According to PBEsol, LuZrPt₄ (space group F-43m) has a volume per atom of 17.4 Å³/atom.

According to PBEsol, ZrWN2 (space group P-6m2) has a volume per atom of 10.9 Å³/atom.

At the r2SCAN level, luzonite-type Ga₃AlAs₄ (biaxial ε∥ = +2.4%, (001) plane) shows a volume per atom of 23.5 Å³/atom.

According to MACE-MPA-0 (machine-learned potential), HfNbC₂ (space group P-6m2) has a Hill shear modulus of 132.0 GPa, an E_Hill of 341.4 GPa, a C11 of 458.0 GPa, a C12 of 160.2 GPa, a C13 of 180.3 GPa and a C33 of 521.5 GPa.

According to PBEsol, a sheet of GeBiSbTe4 has a wavenumber of the lowest-lying optical phonon at the Brillouin zone centre (negative if imaginary) of 34.27 cm-1.

At the LDA level, 1T-palladium ditelluride (biaxial ε∥ = -2%, (0001) plane) shows a density of electronic states g(E) within roughly 0.2 eV on either side of the Fermi level of 0.513 states/eV per atom.

At the r2SCAN level, Fe₆GaBi (space group P-6m2) (FM) shows a computed bandgap energy of 0.00 eV.

At the GFN1-xTB (tight binding) level, GeSi2 (space group P-3m1) (+3.6% biaxial strain in the (0001) plane) shows a wavenumber of the lowest-lying optical phonon at the Brillouin zone centre (negative if imaginary) of 62.69 cm-1.

According to SevenNet-0 (machine-learned potential), manganese germanium nitride (space group P3m1) (remark: not the ground state) has a ΔEf of 0.01 eV/atom.

At the LDA level, ZrCu2Al (space group Fm-3m) (on the lattice of ZrCu2Cd) shows a density of electronic states g(E) within roughly 0.2 eV on either side of the Fermi level of 0.348 states/eV per atom and an average Fermi velocity of 6.691 10⁵ m/s.

At the PBEsol+D3 level, Cd₃SeTe₂ (space group P3m1) shows a Hill shear modulus of 12.16 GPa, an E_Hill of 33.69 GPa, a C11 of 70.06 GPa, a C12 of 40.97 GPa and a C13 of 37.08 GPa.

According to PBEsol, BaSrSbCl (space group P4/mmm) (in the unit cell of BaSrAsCl) has a C33 of 146.4 GPa, a C44 of 8.35 GPa and an isotropic Poisson ratio (VRH) of 0.314.

At the LDA level, HfZr3O8 (space group C222) (+1.5% biaxial strain in the (100) plane) (remark: doubtful) shows a harmonic average of the effective mass of holes over crystal directions of 1.240 m0.

According to PBE, bromellite (beryllia) (biaxial ε∥ = -1%, (0001) plane) has a strain energy of 4.078 meV per atom and a ⟨σ∥⟩ (tension positive) of -8.893 GPa.

According to PBEsol, PtPdNi₂Si₄ (space group Pm) has a density of electronic states g(E) within roughly 0.2 eV on either side of the Fermi level of 0.257 states/eV per atom.

According to PBEsol, Ga₂AlBN₄ (space group Cm) has an electron band mass of 0.32 m0.

At the r2SCAN level, Li2Fe3AsO8 (space group R-3m) shows a computed Eg sampled on the k-grid (possibly larger than the full-zone gap, set to 0 when less than 0.1 eV) of 0.35 eV.

According to HSE06@PBE, Sr₂HfZrO₆ (space group Pmna) has a computed Eg^dir of 5.643 eV.

At the RPBE level, a sheet of Ge2TeSe (+1% uniaxial strain along a shortest lattice vector) (remark: doubtful) shows a VBM depth below vacuum of 4.31 eV.

According to PBEsol, MgCdTe2 (space group P-4m2) (-1.2% uniaxial strain along [001]) has a wavenumber of the lowest-lying optical phonon at the Brillouin zone centre (negative if imaginary) of 41.96 cm-1.

According to GFN1-xTB (tight binding), ZrSi₂N₄ (space group Pm) has a volume per atom of 12.6 Å³/atom.

At the CHGNet 0.3.0 (machine-learned potential) level, beta-titanium shows a volume per atom of 17.5 Å³/atom. In the lab, it shows a volume of 17.68 Å³/atom (298 K, diffraction).

According to LDA, 1T-platinum diselenide (space group P-3m1) has a volume per atom of 19.5 Å³/atom. Experiment gives PtSe2 (P-3m1) a volume of 20.18 Å³/atom (diffraction).

At the PBEsol level, MnFeCo (space group P3m1) (under uniaxial strain of +1.6% in the [11-20] direction) (remark: doubtful) shows a density of electronic states g(E) within roughly 0.2 eV on either side of the Fermi level of 1.373 states/eV per atom, an average Fermi velocity of 2.896 10⁵ m/s, a spin polarization around the Fermi energy of -4.43 %, a maximum spin magnetic moment on a single atom of 0.787 μB, a strain energy of 3.455 meV per atom and an applied uniaxial stress (σ > 0 for tension) of 6.622 GPa.